Computed values

As₂S₃ (space group C2/m, no. 12), keeping the As₂Se₃ lattice
functional: PBE+D3(BJ)
lowest optical phonon at the zone centre (negative if imaginary): 45.55 cm⁻¹

In₄BAl₃N₈ (space group Cm, no. 8)
functional: PET-MAD-S 1.6 (machine-learned potential)
lowest optical phonon at the zone centre (negative if imaginary): -404.5 cm⁻¹

TiNb₂TaC₄ (space group P2/m, no. 10), +2.4% [010] uniaxial strain
functional: PET-MAD-S 1.6 (machine-learned potential)
lowest optical phonon at the zone centre (negative if imaginary): 99.27 cm⁻¹

RuPt (space group R-3m), +1% biaxial strain in the (0001) plane
functional: DFT-PBEsol
lowest optical phonon at the zone centre (negative if imaginary): 121.4 cm⁻¹

InGaAl₂N₄ (space group Pm, no. 6)
functional: DFT-PBEsol
lowest optical phonon at the zone centre (negative if imaginary): 114.7 cm⁻¹
mean electronic relative permittivity: 5.636
long-wavelength refractive index (mean over directions): 2.374

GeO2 (space group P6222), on the lattice of TiO2
functional: DFT-r2SCAN
lowest optical phonon at the zone centre (negative if imaginary): 103.2 cm⁻¹
mean electronic relative permittivity: 2.826
long-wavelength refractive index (mean over directions): 1.681
birefringence (extraordinary less ordinary index): 0.018
expt.: unstrained GeO2 (P42/mnm): electronic permittivity = 4.1 (in the basal plane); unstrained GeO2 (amorphous): refractive index = 1.607 (at 589 nm); unstrained GeO2 (hexagonal, P3121): size of the birefringence = 0.04

SiC (space group P3m1), +0.75% biaxial strain in the (0001) plane
functional: DFT-PBE
lowest optical phonon at the zone centre (negative if imaginary): 164.8 cm⁻¹
mean electronic relative permittivity: 7.117
expt.: unstrained SiC (α): electronic permittivity = 6.7 (from n squared)

PbSiC₂ (space group P3m1, no. 156), keeping the SnSiC₂ lattice
functional: DFT-r2SCAN
lowest optical phonon at the zone centre (negative if imaginary): 137.7 cm⁻¹
mean electronic relative permittivity: 9.046
long-wavelength refractive index (mean over directions): 3.008

Se (space group P3₁21, no. 152)
functional: PBE+D3
lowest optical phonon at the zone centre (negative if imaginary): 117.7 cm⁻¹

WO3 (space group Pm-3m), +1.5% biaxial strain in the (001) plane
functional: PET-OMat-S (machine-learned potential)
lowest optical phonon at the zone centre (negative if imaginary): -110.1 cm⁻¹

WMo (space group Cmmm)
functional: DFT-r2SCAN
lowest optical phonon at the zone centre (negative if imaginary): 142.4 cm⁻¹

GaN, +3.6% equibiaxial strain in (0001)
functional: GFN1-xTB (tight binding)
lowest optical phonon at the zone centre (negative if imaginary): 94.73 cm⁻¹

InVN₂Cl₂ (space group Cm, no. 8)
functional: PET-MAD-S 1.6+D3(BJ) (machine-learned potential)
lowest optical phonon at the zone centre (negative if imaginary): 82.46 cm⁻¹

YScN₂ (space group P4/mmm, no. 123)
functional: PET-OMat-S (machine-learned potential)
lowest optical phonon at the zone centre (negative if imaginary): -117.4 cm⁻¹

CdBe3SSe3 (space group R3m)
functional: PET-OMAD-S+D3(BJ) (machine-learned potential)
lowest optical phonon at the zone centre (negative if imaginary): 78.19 cm⁻¹

HgCd₂SeTe₂ (space group I4̄m2, no. 119)
functional: DFT-PBE
lowest optical phonon at the zone centre (negative if imaginary): 24.00 cm⁻¹